Simulation summary

[GGA-PBE] Si5C3Ge2 (Imm2), ε_[001] = +3%, uniaxial: density of states within about 0.2 eV of the Fermi level = 0.153 states/eV per atom, energy relative to the unstrained cell = 5.001 meV/atom, uniaxial stress, positive in tension = 4.001 GPa
[GGA-PBEsol] CuAgCo (P3m1): formation energy = 0.30 eV per atom
[PBE+D3(BJ)] demicheleite-(Br) (BiSBr) (Pnma), -4.5% isotropic strain within the (100) plane: lattice constant a = 8.467 Å, lattice constant b = 3.872 Å, lattice constant c = 9.292 Å, density = 6.998 g/cm³, mean distance to the nearest neighbour = 2.763 Å, shortest distance from S to its first shell of neighbours = 2.646 Å; vs expt.: BiSBr (Pnma): a = 8.02, b = 4.01, c = 9.7 Å (diffraction, on the paper's own axes); unstrained BiSBr (Pnma): density = 6.83 g/cm³ (298 K, X-ray)
[PBEsol+SOC] NbZrHf2O8 (Pmm2), -1.2% isotropic strain within the (010) plane (remark: doubtful): density of states within about 0.4 eV of the Fermi level = 0.245 states/eV per atom